Simulation summary

Within WC, rhombohedral LuInSe2 (space group R-3m) is found to have a calculated direct band gap of 1.223 eV.
rhombohedral YCd2BiO6 (space group R3) was studied in GW (G0W0 from HSE06), where its calculated direct band gap equals 3.212 eV.
β-tellurium trioxide (ε = +1.6% along [0001], all other strain components zero) was studied in GW (G0W0 from HSE06), where its calculated direct band gap equals 3.675 eV.
tetragonal In5PAs4 (space group I-4m2) was studied in HSE06, where its calculated direct band gap equals 0.533 eV.
Within HSE06, rhombohedral Sr3VAsO8 (space group R3m) is found to have a calculated direct band gap of 5.782 eV.
Within EV93, trigonal CsAgHfF6 (space group P312) is found to have a calculated direct band gap of 3.686 eV.
half-Heusler NaZnSb (space group F-43m) was studied in r2SCAN+D3(BJ), where its calculated direct band gap equals 0.619 eV.
trigonal Sb4Se4BrCl3 (space group P3m1) (-3.6% axial strain in the [1-100] direction) was studied in GW (G0W0 from r2SCAN), where its calculated direct band gap equals 1.683 eV.
monoclinic Ga2S2Te (space group Cc) (-3% axial strain in the [100] direction) was studied in LDA, where its calculated direct band gap equals 1.520 eV.
Within PBEsol, Mg7Se6Te (space group R3m) is found to have a calculated direct band gap of 1.386 eV.
Within DD-r2SCANH, 2H-tin disulfide is found to have a calculated direct band gap of 3.102 eV. Measurements on it find a smallest direct gap of 2.88 eV (CdI2 type (C6), direct transition, optical absorption).
SrCaTe2 (space group R-3m) was studied in GLLB-SC, where its calculated direct band gap equals 4.183 eV.
Mg2BN2Cl (space group C2/c) was studied in WC, where its calculated direct band gap equals 3.667 eV.
Within HSE06, cubic Mg2GeSe4 (space group Fd-3m) (pressurized to 3 GPa) is found to have a calculated direct band gap of 0.286 eV. In the lab, Mg2GeSe4 (orthorhombic, Pnma) at ambient pressure shows a band gap of 2.02 eV (single crystal).
Within HSE06, orthorhombic Hg5S4Se (space group Imm2) is found to have a calculated direct band gap of 0.191 eV.
monoclinic Pb4STe3 (space group C2/m) was studied in sX-LDA, where its calculated direct band gap equals 0.871 eV.
rhombohedral Al2B3P4As (space group R3m) was studied in r2SCANh, where its calculated direct band gap equals 2.278 eV.
trigonal MgHgTe2 (space group P3m1) (pressurized to 2 GPa) was studied in HSEsol, where its calculated direct band gap equals 1.046 eV.
rhombohedral Y6TeO12 (space group R-3) was studied in GW (G0W0 from r2SCAN), where its calculated direct band gap equals 5.421 eV.
Within DD-RSH-CAM, scheelite scandium vanadate (+2% equibiaxial strain in (110)) is found to have a calculated direct band gap of 4.888 eV. Experimentally, unstrained ScVO4 (I41/amd) has an optical gap of 3.49 eV (77 K, lowest band of the luminescence excitation spectrum).
Within HSE06+D3(BJ), monoclinic CuCdI3 (space group C2/m) is found to have a calculated direct band gap of 2.646 eV, a harmonic mean of the directional hole effective masses of 1.074 m0, a shear modulus (VRH average) of 10.63 GPa, a Young's modulus (Voigt–Reuss–Hill average) of 27.94 GPa and a Poisson's ratio (Voigt–Reuss–Hill average) of 0.315.
Within LDA, orthorhombic SrMg2Ti2O7 (space group Imm2) (ε = -3% along [100], all other strain components zero) is found to have a calculated direct band gap of 2.939 eV.
Within GW (G0W0 from PBEsol), trigonal Li2SrCaBi2 (space group P-3m1) (fixed Li2SrCaSb2 cell) is found to have a calculated direct band gap of 1.515 eV.
Ga8P7As (space group F-43m) was studied in AM05, where its calculated direct band gap equals 1.420 eV.